Computed values

crystal	symmetry	case	experimental value	method	remark	result
OsTlCl6	R-3m	-	-	r2SCAN	doubtful: it includes the strain energy of another functional's geometry	formation energy -0.81 eV per atom
NbSnPtTe6	R3	(0001)-plane biaxial strain: +2%, cell clamped out of plane	-	v2-sregTM	-	density of states within about 0.2 eV of the Fermi level 0.458 states/eV per atom
CaAl2S4	I422	uniaxially strained by +0.8% along [100]	unstrained CaAl2S4 (Fddd): band gap = 4.83 eV (single crystal, 13 K, optical absorption)	GW (G₀W₀@r2SCAN)	-	calculated smallest direct gap 5.638 eV
K2AgMnBr6	C2/m	spins ferromagnetic	-	PBEsol	-	volume 28.2 Å³ per atom
Sn2Mo2S3Se5	P3m1	-	-	r2SCAN+rVV10	-	lattice constant a 3.572 Å; lattice constant c 24.20 Å; density 5.713 g/cm³; mean distance to the nearest neighbour 2.562 Å
BaSrLi2S2F2	P4mm	-	-	PBEsol	-	shear modulus (Hill average) 30.24 GPa; Young's modulus (Hill average) 75.82 GPa; elastic constant C11 106.0 GPa; elastic constant C12 19.86 GPa; elastic constant C13 36.11 GPa
Fr3HBr2	P-3m1	on the lattice of Fr3HCl2	-	PET-MAD-S 1.6+D3(BJ) (machine-learned potential)	-	shear modulus (Hill average) 5.64 GPa; Young's modulus (Hill average) 14.88 GPa; elastic constant C11 17.72 GPa; elastic constant C12 7.57 GPa; elastic constant C13 13.79 GPa; elastic constant C33 26.66 GPa
Y4AgZn	P4/mmm	-	-	AM05	-	density of states within about 0.2 eV of the Fermi level 1.381 states/eV per atom
Sn2Zn2TeSSe2	P3m1	at 4 GPa	-	Hartree-Fock	doubtful	calculated band gap 4.48 eV
Fe2CoNi2Ir7	Cmm2	-	-	PBEsol	-	volume 12.7 Å³ per atom
Cd3Mg3S2Se4	P3m1	-	-	r2SCAN	-	volume 26.3 Å³ per atom
AlNbO4	P21212	-	-	SevenNet-l3i5 (machine-learned potential)	without LO-TO splitting	highest zone-center phonon 790 cm⁻¹
ordered PbSe0.5Te0.5	Pmn21	-	-	r2SCAN+rVV10	-	volume 31.9 Å³ per atom
CuAl2GeO6	P-3m1	-	-	r2SCAN+D3(BJ)	-	volume 10.3 Å³ per atom
Pu4LuCo3	I4/mcm	-	-	BEEF-vdW	doubtful	formation energy -0.13 eV per atom
2H-ScCuO2	P63/mmc	+1.2% shear strain between [1-100] and [11-20]	unstrained ScCuO2 (3-layer polytype, R-3m): optical gap = 3.88 eV (powder, UV-vis absorption spectra)	DD-r2SCANH	-	calculated smallest direct gap 4.051 eV
HfW4Si3C8	P3m1	-	-	HSE06	doubtful: it includes the strain energy of another functional's geometry	formation energy 0.36 eV per atom
V3Se4Te2	P-6m2	-	-	r2SCAN+D3(BJ)	-	formation energy -0.65 eV per atom
B5AlN4P2	R3	(0001)-plane biaxial strain: +1%, cell clamped out of plane	-	HSE06	-	mean distance to the nearest neighbour 1.633 Å; shortest distance from B to its first shell of neighbours 1.479 Å; longest distance from B to its first shell of neighbours 1.699 Å
SiC	P-3m1	-	SiC (51-layer polytype, R3m): volume = 10.34 Å³/atom (diffraction)	PBEsol	-	volume 10.7 Å³ per atom
Sc7V2Te2	Imm2	-	-	r2SCAN	doubtful: it includes the strain energy of another functional's geometry	formation energy -0.40 eV per atom
Zr2Nb3CrN6	P3m1	FM state	-	PBEsol	-	magnetic moment 0.16 μB per atom
rock-salt SnSe	Fm-3m	-	volume = 27.27 Å³/atom (diffraction)	MACE-MPA-0 (machine-learned potential)	-	volume 27.6 Å³ per atom
Cr2Co3	I4/mmm	-	-	PBEsol	-	lattice constant a 2.440 Å; lattice constant c 17.33 Å; density 9.035 g/cm³; mean distance to the nearest neighbour 2.440 Å; shortest distance from Cr to its first shell of neighbours 2.440 Å; longest distance from Cr to its first shell of neighbours 2.451 Å